Calculated properties

LiInTe2 (lithium indium telluride) [#156], (11-20) surface plane, 4.5 Å thick film by HSE06+D3(BJ) => ionization potential 6.37 eV
Hf1 Pt1 S1 Se3 [#6], freestanding sheet, 2L by LDA (remark: doubtful) => ionization potential 5.45 eV
Al2 Ge1 O7 Si1 [#8], (010) surface plane, 3.9 Å thick film by PBE0@PBE => ionization potential 7.45 eV
monoclinic hafnium oxide, (010) surface plane, 5.2 Å thick film by GGA-PBE => ionization potential 3.87 eV
C2 Pt1 Rb2 [#164], (11-20) surface plane, 11.0 Å thick film by r²SCAN => ionization potential 1.93 eV
GaSe (gallium selenide), neutral Se vacancy (V_Se) in a sheet, 36-atom simulation cell by GGA-PBEsol => ionization potential 5.55 eV
CuPt-ordered GaAlAs2, (11-20) surface plane, 8.0 Å thick film by HSE06@PBE => ionization potential 5.52 eV
Ge1 Si5 [#44], (010) surface plane, 17.4 Å slab, dangling bonds saturated with H by PBE0@PBE => ionization potential 5.20 eV
As2Se3 (arsenic triselenide) [#166], freestanding sheet, 2L by LDA => ionization potential 5.41 eV
C4 Ge3 Sn1, freestanding sheet by PBE+D3(BJ) => ionization potential 4.74 eV
Cd1 Hg1 S1 Se1 [#160], (11-20) surface plane, 8.4 Å thick film by LDA => ionization potential 5.74 eV
zinc-blende gallium phosphide [#216], (110) surface plane, 3.8 Å thick film by PBE+D4 => ionization potential 5.59 eV [measured: ionisation energy = 5.95 eV ((110) face)]